Compound; Space group; Theory; Formation energy [eV/atom]; experiment
ordered Hg0.125Zn0.875Te; F-43m, No. 216; HSE06; -0.57; -
Ca13Zr2Ir2; I4/mmm, No. 139; r²SCAN; -0.22; -
Zn4Si10O23F2; P1, No. 1; r²SCAN; -2.76; -
KCuAl2Te4; I41/acd; r²SCAN; -0.59; -
wurtzite magnesium oxide; -; r²SCAN; -2.86; MgO (Fm-3m): formation enthalpy -601.7 kJ/mol (298 K, Kubaschewski thermochemical tables)
ordered Mg0.8Cd0.2S; R-3m, No. 166; r²SCAN; -1.48; -
Na4InGa3Bi2Sb14; Pm, No. 6; r2SCAN+rVV10; -0.20; -
PbGe3O8; Cmmm; r²SCAN; -1.52; -